DFT results

antifluorite Mg₂Sn | optB88-vdW | theoretical band gap 0.00 eV; vs experiment: band gap = 0.21 eV (antifluorite, 298 K)
ZnTe [F4̄3m] | PBE0@PBE | theoretical band gap 2.88 eV; vs experiment: band gap = 2.26 eV (cubic, 300 K)
TiSi₃C₄ [P4̄m2], +1% biaxial strain in the (001) plane | GFN1-xTB (tight binding) | theoretical band gap 0.79 eV
rock-salt TaC | DFT (LDA) | theoretical band gap 0.00 eV
scheelite-type NaO₄Re | DFT-PBEsol | theoretical band gap 3.66 eV
ordered Ge₀.₂₅Si₀.₇₅ [P4̄m2], +2.4% biaxial strain in the (110) plane | PBE0 | theoretical band gap 1.51 eV
2H-SnS₂, -0.75% biaxial strain in the (0001) plane | PBE+D3(BJ) (remark: doubtful: the cell may not be fully relaxed) | theoretical band gap 1.28 eV; vs experiment: unstrained SnS2 (hexagonal, P-3m1): band gap = 2.22 eV (300 K)
cubic BP, -1.2% biaxial strain in the (001) plane | WC | theoretical band gap 1.07 eV; vs experiment: unstrained BP (adamantine, F-43m): band gap = 2.0 eV (300 K)
AlBP₂ [R3m], -1% uniaxial strain along [11-20] | WC | theoretical band gap 0.22 eV
NaTaN₂ [R3̄m] | HSE06@PBE | theoretical band gap 2.34 eV
scheelite-type BaMoO₄ | HSE06@PBE | theoretical band gap 5.85 eV; vs experiment: optical gap = 4.47 eV (scheelite, powder, ball-milled 30 min at 850 rpm, crystallite size 27 nm, UV-Vis absorption)
3R-LaCuO₂, at 16 GPa | DFT-HSE06 | theoretical band gap 3.97 eV
ordered Mg₀.₅Zn₀.₅Se [R3̄m] | PW91 | theoretical band gap 0.31 eV
MgSc [Pm3̄m], on the lattice of MgLa | DFT-PBEsol | theoretical band gap 0.00 eV
magnesite (MgCO₃) [R3̄c] | HSE06@PBE | theoretical band gap 7.17 eV
KLiSe [P4/nmm], +1.5% biaxial strain in the (110) plane, other dimensions held | DFT (LDA) | theoretical band gap 2.26 eV
sphalerite (ZnS), at 7.5 GPa | DFT (LDA) | theoretical band gap 2.40 eV; vs experiment: ZnS (zincblende, F-43m) at ambient pressure: band gap = 3.85 eV (19 K, measured value quoted from literature)
MgGeN₂ [R3m], +0.75% biaxial strain in the (0001) plane | PBE0@PBE | theoretical band gap 2.00 eV; vs experiment: MgGeN2 (Pna21): band gap = 4.28 eV (film, optical transmittance)
zinc-blende AlAs [F-43m], -0.8% biaxial strain in the (111) plane | HSE03 | theoretical band gap 1.89 eV; vs experiment: unstrained AlAs (F-43m): band gap = 2.15 eV (300 K)
perovskite KTaO₃, +1% biaxial strain in the (001) plane | GW (G0W0 from PBE) | theoretical band gap 3.29 eV; vs experiment: KTaO3 (Pm-3m): band gap = 3.6 eV (n-type)
NiCuAl [P3m1] | DFT-r2SCAN | theoretical band gap 0.00 eV
wurtzite CdS [P63mc] | DFT (LDA) | theoretical band gap 0.93 eV; vs experiment: band gap = 2.5 eV (298 K)
ordered ZnS₀.₅Se₀.₅ [P3m1], +1.6% biaxial strain in the (0001) plane, other dimensions held | mBJ | theoretical band gap 3.06 eV
alpha-quartz SiO₂ | GW (G0W0 from PBEsol) | theoretical band gap 8.83 eV; vs experiment: band gap = 9.0 eV (quartz, approximate)
rock-salt SrS, +1% uniaxial strain along [001], other dimensions held | DFT-PBEsol | theoretical band gap 2.31 eV; vs experiment: unstrained SrS (Fm-3m): band gap = 4.1 eV (298 K)
rutile ZnF₂, at 3 GPa | GW (G0W0 from PBE) | theoretical band gap 6.95 eV; vs experiment: ZnF2 (P42/mnm) at ambient pressure: band gap = 7.0 eV
ordered Ga₀.₅Al₀.₅N [R3̄m] | HSE06@PBE | theoretical band gap 3.63 eV
ordered In₀.₅Ga₀.₅N [R3m], +1.5% uniaxial strain along [0001] | DFT-PBE | theoretical band gap 0.17 eV; vs experiment: In0.5Ga0.5N (alloy, wurtzite, P63mc): band gap = 1.75 eV (film, 295 K, optical absorption)
CdZnSeTe [R3m], on the lattice of HgZnSeTe | DFT-HSE06 | theoretical band gap 0.84 eV
cubic Li₂S | GLLB-SC | theoretical band gap 5.98 eV
hexagonal diamond Si [P6₃/mmc] | DFT-PBE | theoretical band gap 0.45 eV; vs experiment: band gap = 1.2 eV (4-layer polytype, optical transmission)
ZrSiC₂ [P3m1] | DFT-HSE06 | theoretical band gap 1.58 eV